- Pt (Fm-3m), -3% biaxial strain in the (001) plane: PBE DOS within ~0.2 eV of EF 1.808 states/eV per atom, average vF 4.110 10⁵ m/s, directionally averaged bare plasma frequency 8.731 eV, in-plane Drude plasma frequency 8.832 eV, Drude plasma energy ħω_p along the c axis 8.526 eV, (ρλ)_avg over directions 3.622 10⁻¹⁶ Ω m² [experiment: unstrained Pt (Fm-3m): plasma energy 5.15 eV (Drude fit by eye to infrared optical constants), plasma energy 6.6 eV (300 K, infrared Drude fit), plasma energy 5.1 eV]
- RuAgPt2 (P3m1): revPBE DOS within ~0.2 eV of EF 1.142 states/eV per atom, average vF 3.221 10⁵ m/s